CdS in P63mc, on the lattice of CdSe
functional: GGA-PBE
remark: without LO-TO splitting
highest-frequency Γ mode without LO–TO splitting: 232 cm⁻¹
observed: CdS (F-43m): highest zone-centre phonon 246 cm⁻¹ (film, 4.1 nm, 100 K, in situ resonant Raman)

Co2Pd2GeSi3 in Pm
functional: PET-OMat-S (machine-learned potential)
remark: without LO-TO splitting
highest-frequency Γ mode without LO–TO splitting: 392 cm⁻¹

Hg2Sn2S2TeSe in Pmm2
functional: MACE-MPA-0 (machine-learned potential)
remark: without LO-TO splitting
highest-frequency Γ mode without LO–TO splitting: 213 cm⁻¹

potarite (PdHg) in P4/mmm, +3% biaxial strain in the (001) plane
functional: PET-OMat-S (machine-learned potential)
remark: without LO-TO splitting
highest-frequency Γ mode without LO–TO splitting: 141 cm⁻¹

C11b niobium disilicide
functional: GGA-PBEsol
remark: without LO-TO splitting
highest-frequency Γ mode without LO–TO splitting: 335 cm⁻¹

tantalum tetratelluride (TaTe4) in P4/mcc, No. 124, (001) biaxial strain, ε = -1.2%
functional: GGA-PBEsol
remark: without LO-TO splitting
highest-frequency Γ mode without LO–TO splitting: 184 cm⁻¹

MgCu5S6 in Cm
functional: PET-OMat-S (machine-learned potential)
remark: without LO-TO splitting
highest-frequency Γ mode without LO–TO splitting: 349 cm⁻¹

ZnCd2Cl6, two-dimensional (2D) nanosheet, biaxially strained in plane by +1.2%
functional: DFT-LDA
remark: without LO-TO splitting
highest-frequency Γ mode without LO–TO splitting: 249 cm⁻¹